Task: estimate the PBEsol result for SrAg5 in P6/mmm (remark: not checked against measurements).
Answer: electron-phonon interaction constant lambda 0.237, a-axis transport EPC constant 0.223, transport electron-phonon coupling strength λtr for current along c 0.242 and ω_log 8.94 meV

Q: What does r2SCAN + spin-orbit coupling give for Ag5Ba in #191 (remark: not checked against measurements)?
A: The electron-phonon interaction constant lambda is 0.598, the a-axis transport EPC constant is 0.662, the transport electron-phonon coupling strength λtr for current along c is 0.700 and the ω_log is 7.43 meV.

Q: What does RPBE give for Ni3Mg2Si Laves phase (remark: not checked against measurements)?
A: The electron-phonon interaction constant lambda is 0.146, the a-axis transport EPC constant is 0.164, the transport electron-phonon coupling strength λtr for current along c is 0.169 and the ω_log is 21.4 meV.

Q: What does PBEsol give for AlZr2 in #140 (remark: not checked against measurements)?
A: The electron-phonon interaction constant lambda is 0.635, the a-axis transport EPC constant is 0.593, the transport electron-phonon coupling strength λtr for current along c is 0.642 and the ω_log is 13.3 meV.

Task: estimate the RPBE result for AgPt5Si in #123 (remark: not checked against measurements).
Answer: electron-phonon interaction constant lambda 0.426, a-axis transport EPC constant 0.413, transport electron-phonon coupling strength λtr for current along c 0.441 and ω_log 10.0 meV

Task: estimate the r2SCAN result for InCuPt2 in #123 (remark: not checked against measurements).
Answer: electron-phonon interaction constant lambda 0.160, a-axis transport EPC constant 0.168, transport electron-phonon coupling strength λtr for current along c 0.183 and ω_log 11.0 meV

Q: What does r2SCAN give for purple plague (AuAl2) in Fm-3m (remark: not checked against measurements)?
A: The electron-phonon interaction constant lambda is 0.352, the electron–phonon transport coupling parameter is 0.328 and the ω_log is 19.2 meV.

Task: estimate the r2SCAN + spin-orbit coupling result for Mo3Al8 in #12 (remark: not checked against measurements; it has a gap in HSE06, so may be no metal).
Answer: electron-phonon interaction constant lambda 0.0700, xx transport coupling constant λtr, with x parallel to a 0.0575, λtr,yy (along b) 0.0574, λtr,zz 0.0551 and ω_log 29.1 meV

Task: estimate the RPBE result for rock-salt zirconium nitride (remark: not checked against measurements; the phonons aren't converged).
Answer: electron-phonon interaction constant lambda 0.775, electron–phonon transport coupling parameter 1.03 and ω_log 28.8 meV
As measured, ZrN (Fm-3m) has an electron–phonon coupling constant of 0.627 (by McMillan's formula from the critical temperature).

Q: What does PBEsol give for L11 CuPt in #166 (remark: not checked against measurements)?
A: The electron-phonon interaction constant lambda is 0.149, the a-axis transport EPC constant is 0.162, the transport electron-phonon coupling strength λtr for current along c is 0.103 and the ω_log is 15.7 meV.

Q: What does PBEsol give for AlTi2C MAX phase (remark: not checked against measurements)?
A: The electron-phonon interaction constant lambda is 0.151, the a-axis transport EPC constant is 0.170, the transport electron-phonon coupling strength λtr for current along c is 0.156 and the ω_log is 34.9 meV.

Q: What does r2SCAN give for ScNi2Si2 in I4/mmm (remark: not checked against measurements)?
A: The electron-phonon interaction constant lambda is 0.356, the a-axis transport EPC constant is 0.390, the transport electron-phonon coupling strength λtr for current along c is 0.410 and the ω_log is 21.9 meV.